Computed values

Compound	Symmetry	Case	Method	Volume [Å³ per atom]	measured
foordite (SnNb2O6)	-	-3% biaxial strain in the (001) plane	CHGNet 0.3.0 (machine-learned potential)	13.3	unstrained SnNb2O6 (C2/c): volume = 12.87 Å³/atom (diffraction)
Ga5P2As2Sb	R3m	-	GAM	24.4	-
CaIn4Bi2	C2/m	-	DFT-PBEsol	27.3	-
LuIrSi3	#107	-	PBEsol+U	16.5	-
La2PtZn	#38	-	DFT-r2SCAN	26.3	-
TiCrMo	#74	-	MACE-MPA-0 (machine-learned potential)	15.1	-
ordered Ag2AuTa0.5Nb0.5S4	#115	-	SevenNet-0+D3(BJ) (machine-learned potential)	25.9	-
HfPt2B2	#139	-	DFT-HSE06	12.5	-